Computed values

Sn₃Si₅ [Pm, monoclinic]; DFT-PBE (remark: without LO-TO splitting); highest phonon wavenumber at q = 0 (without LO–TO splitting) 445 cm⁻¹
K₂BrI [P4/mmm, tetragonal]; DFT (LDA) (remark: without LO-TO splitting); highest phonon wavenumber at q = 0 (without LO–TO splitting) 156 cm⁻¹
TiGeO₄ [Cmmm, orthorhombic]; rigid-ion Morse (force field) (remark: without LO-TO splitting); highest phonon wavenumber at q = 0 (without LO–TO splitting) 929 cm⁻¹
NiRuSi₄ [R-3m, rhombohedral]; SevenNet-l3i5 (machine-learned potential) (remark: without LO-TO splitting); highest phonon wavenumber at q = 0 (without LO–TO splitting) 307 cm⁻¹
WTa₃ZrC₅ [Cm, monoclinic]; MACE-MPA-0 (machine-learned potential) (remark: without LO-TO splitting); highest phonon wavenumber at q = 0 (without LO–TO splitting) 661 cm⁻¹
ZnCdSe₂ [P3m1, trigonal]; DFT-r2SCAN (remark: without LO-TO splitting); highest phonon wavenumber at q = 0 (without LO–TO splitting) 208 cm⁻¹
ZnMgO₂ [R-3m, rhombohedral]; DFT-PBE (remark: without LO-TO splitting); highest phonon wavenumber at q = 0 (without LO–TO splitting) 521 cm⁻¹
NbTaP₂ [Imm2, orthorhombic], +2.4% biaxial strain in the (010) plane, other dimensions held; SevenNet-0 (machine-learned potential) (remark: without LO-TO splitting); highest phonon wavenumber at q = 0 (without LO–TO splitting) 291 cm⁻¹
AlGaN2 [P3m1], -1% biaxial strain in the (11-20) plane; DFT-r2SCAN (remark: without LO-TO splitting); highest phonon wavenumber at q = 0 (without LO–TO splitting) 735 cm⁻¹
ZrTa₆SiC₄ [P-6m2, hexagonal]; MACE-MPA-0 (machine-learned potential) (remark: without LO-TO splitting); highest phonon wavenumber at q = 0 (without LO–TO splitting) 565 cm⁻¹
Li3Ag [Fm-3m], +1.6% biaxial strain in the (001) plane; BLYP (remark: without LO-TO splitting); highest phonon wavenumber at q = 0 (without LO–TO splitting) 352 cm⁻¹
Sc₂YN₃ [Immm, orthorhombic], +1% uniaxial strain along [100], other dimensions held; SevenNet-l3i5 (machine-learned potential) (remark: without LO-TO splitting); highest phonon wavenumber at q = 0 (without LO–TO splitting) 546 cm⁻¹
antifluorite lithium selenide; MACE-MPA-0 (machine-learned potential) (remark: without LO-TO splitting); highest phonon wavenumber at q = 0 (without LO–TO splitting) 340 cm⁻¹
zinc metastannate (ZnSnO₃) [R3m, rhombohedral]; MACE-MPA-0+D3(BJ) (machine-learned potential) (remark: without LO-TO splitting); highest phonon wavenumber at q = 0 (without LO–TO splitting) 549 cm⁻¹
HgCdS₂ [R3m, rhombohedral], +1% uniaxial strain along [11-20], other dimensions held; Stillinger-Weber (force field) (remark: without LO-TO splitting); highest phonon wavenumber at q = 0 (without LO–TO splitting) 367 cm⁻¹
strontium chloride (SrCl₂) [Pnnm, orthorhombic], on the lattice of CaCl2; DFT (LDA) (remark: without LO-TO splitting); highest phonon wavenumber at q = 0 (without LO–TO splitting) 278 cm⁻¹
hcp platinum [P6₃/mmc, hexagonal]; DFT-PBEsol (remark: without LO-TO splitting); highest phonon wavenumber at q = 0 (without LO–TO splitting) 185 cm⁻¹
LiLaRu2O6 [P4/mmm]; SevenNet-l3i5 (machine-learned potential) (remark: without LO-TO splitting); highest phonon wavenumber at q = 0 (without LO–TO splitting) 656 cm⁻¹
R8 silicon [R-3, rhombohedral], -1% biaxial strain in the (0001) plane; DFT-PBE (remark: without LO-TO splitting); highest phonon wavenumber at q = 0 (without LO–TO splitting) 482 cm⁻¹; vs measured: unstrained Si (diamond cubic, Fd-3m): highest zone-centre phonon = 520 cm⁻¹ (single crystal, micro-Raman)
ZnTe [F-43m]; DFT-PBEsol (remark: without LO-TO splitting); highest phonon wavenumber at q = 0 (without LO–TO splitting) 183 cm⁻¹; vs measured: highest zone-centre phonon = 177 cm⁻¹ (zinc blende, single crystal, 300 K, off-resonance Raman)
cubic STO [Pm-3m, cubic]; DFT-PBEsol (remark: without LO-TO splitting); highest phonon wavenumber at q = 0 (without LO–TO splitting) 533 cm⁻¹; vs measured: highest zone-centre phonon = 546.1 cm⁻¹ (cubic perovskite, single crystal, 300 K, FTIR reflectivity)
zirconium germanate (ZrGeO₄) [P-4m2, tetragonal]; rigid-ion Morse (force field) (remark: without LO-TO splitting); highest phonon wavenumber at q = 0 (without LO–TO splitting) 1000 cm⁻¹; vs measured: ZrGeO4 (I41/a): highest zone-centre phonon = 802 cm⁻¹ (powder, Raman spectroscopy)
Sn₃S₂Se [Immm, orthorhombic]; PET-OMat-S (machine-learned potential) (remark: without LO-TO splitting); highest phonon wavenumber at q = 0 (without LO–TO splitting) 178 cm⁻¹
Ca3BiCl3 [Pm-3m]; DFT-PBEsol (remark: without LO-TO splitting); highest phonon wavenumber at q = 0 (without LO–TO splitting) 257 cm⁻¹